| Compound | Space group | System | Functional | Remark | Result | experiment |
|---|---|---|---|---|---|---|
| Mn2P2S3Se3 | No. 146 | biaxially strained by +2% in the (0001) plane | vdW-DF-cx | - | magnetic moment 0.00 Bohr magnetons per atom | - |
| CdGeP2 | No. 160 | biaxially strained by -1.5% in the (0001) plane | LDA | - | V/N 21.8 Å³ per atom | unstrained CdGeP2 (I-42d): volume 22.15 Å³/atom (diffraction) |
| Fe4RhCo3 | P4/mmm | - | MACE-MPA-0 (machine-learned potential) | - | E_form -0.04 eV per atom | - |
| La2Rh2Li | No. 127 | - | RPBE | - | E_form -0.52 eV per atom | - |
| AgLiClBr | No. 156 | biaxially strained by +1% in the (10-10) plane | HSE06@PBE | - | calculated smallest valence-to-conduction band gap at the same k-point 3.356 eV | - |
| TaWS4 | No. 187 | - | GGA-PBE | doubtful: it includes the strain energy of another functional's geometry | E_form -0.97 eV per atom | - |
| fluorite-type CoSi2 | Fm-3m | - | GGA-PBEsol | - | E_form -0.58 eV per atom | formation enthalpy -98.7 kJ/mol (powder, 298 K, Knudsen effusion mass spectrometry) |
| CdMg5Te6 | C2 | +2% uniaxial strain along [010], other dimensions held | LDA | - | calculated smallest valence-to-conduction band gap at the same k-point 1.127 eV | - |
| Al3GaO6 | No. 8 | biaxially strained by +1.5% in the (010) plane | HSE06@PBE | - | calculated band gap Eg 5.23 eV | Al3GaO6 (alloy, R-3c): band gap 7.88 eV (film, XPS energy-loss onset) |
| RbNiCl3 | No. 194 | +1% strain applied along the [0001] axis | GGA-PBEsol | - | magnetic moment 0.40 Bohr magnetons per atom | - |
| InGaN2 | No. 156 | - | PBE0 | - | calculated band gap Eg 2.11 eV | In0.5Ga0.5N (alloy, wurtzite, P63mc): band gap 1.75 eV (film, 295 K, optical absorption) |
| alpha-CsPbI3 | No. 221 | - | HSE06@PBE | - | calculated band gap Eg 1.96 eV | - |